| formula | symmetry | case | functional | remark | theoretical bandgap energy [eV] | lab value |
|---|---|---|---|---|---|---|
| thortveitite-type manganese pyrovanadate | - | +3% (100) biaxial strain | PW91 | doubtful: the gap is so narrow that the bands may be crossed or inverted | 0.12 | unstrained Mn2V2O7 (beta, monoclinic thortveitite-like, C2/m): band gap = 1.75 eV (powder, UV-vis diffuse reflectance) |
| trigonal MnVCS | #156 | - | DFT (PBEsol) | - | 0.00 | - |
| tetragonal MgLuIn3Ga3 | #115 | - | DFT (PBEsol) | - | 0.00 | - |
| In2O3 | C2/m | - | HSEsol | - | 2.16 | In2O3 (bixbyite): band gap = 2.9 eV (direct, dipole-forbidden) |
| monoclinic MnBi2Se4 | #12 | - | DFT (r2SCAN) | - | 0.71 | - |
| cubic diamond (carbon) | - | applied [110]–[001] shear of +5.4% | PBEsol0 | - | 5.70 | C (diamond, Fd-3m): band gap = 5.47 eV (undoped) |
| tetragonal SrBaPb2S6 | #121 | pressurized to 1 GPa | DFT (LDA) | - | 0.00 | - |
| anti-K2NiF4-type Sr4P2O | - | +3% (001) biaxial strain | DFT (PBE) | - | 1.08 | - |
| tetragonal Pb2HfSnO6 | #107 | at the lattice parameters of Pb2HfTiO6 | hybrid DFT (HSE06) | - | 3.57 | - |
| monoclinic aluminum tantalate (AlTaO4) | #15 | - | HSE06@PBE | - | 5.25 | - |
| monoclinic ordered Ta1.5Nb1.5Br8 | #8 | - | hybrid DFT (HSE06) | doubtful: the step to a band edge, which was taken from another method's bands, may not hold here | 0.16 | - |
| B2 PdMn | - | +3% (110) biaxial strain | DFT (r2SCAN) | - | 0.00 | unstrained PdMn (P4/mmm): band gap = 0 eV (metallic, no gap) |
| HfSiO4 | R-3m | - | DFT (PBEsol) | - | 1.72 | HfSiO4 (amorphous): band gap = 6.0 eV |
| monoclinic ZrSnS4 | #12 | - | DFT (LDA) | - | 0.00 | - |
| trigonal PdNi6Cu2Sn3 | #164 | pressurized to 1.5 GPa | WC | - | 0.00 | - |
| CdZnS2 | P3m1 | - | GW (G0W0@PBE) | - | 2.30 | - |
| monoclinic Sc3Ga2Al3N8 | #6 | - | AM05 | - | 2.75 | - |
| cubic Ag8S | #216 | - | DFT (PBEsol) | - | 0.00 | - |
| CaSrO2 | P4/mmm | - | DFT (PBE) | - | 3.38 | - |
| Pb2ZrSnO6 | Fm-3m | - | HSE06@PBE | - | 3.67 | - |
| orthorhombic ordered Ge0.75Si0.25O2 | #71 | - | r²SCAN+rVV10 | - | 3.06 | - |
| ordered W0.5Mo0.5S2 | - | 2D sheet | HSE06@PBE | - | 2.27 | - |
| rhombohedral ordered Mg0.6Zn0.4O | #166 | -4.5% equibiaxial strain in (0001), other strain components zero | DFT (LDA) | - | 2.47 | - |
| orthorhombic LiSbZr2Se6 | #25 | pressurized to 2 GPa | PW91 | - | 0.25 | - |